{"formula": "orthorhombic carbon diselenide", "sg": "Cmce", "case": "under 1 GPa", "xc": "r2SCAN+D3(BJ)", "atomic volume [Å3/atom]": 26.1}
{"formula": "CH6N4O4", "sg": "P21/c", "case": "at 8 GPa", "experiment": "CH6N4O4 (P21/c) at ambient pressure: volume = 9.09 Å³/atom (296 K, diffraction)", "xc": "r2SCAN+D3(BJ)", "atomic volume [Å3/atom]": 7.0}
{"formula": "tetragonal ZrFeMnGe2", "sg": "I-4m2", "xc": "DFT (PBEsol)", "atomic volume [Å3/atom]": 14.8}
{"formula": "Cr2Mn4Al3", "sg": "P-3m1", "xc": "DFT (PBEsol)", "atomic volume [Å3/atom]": 11.5}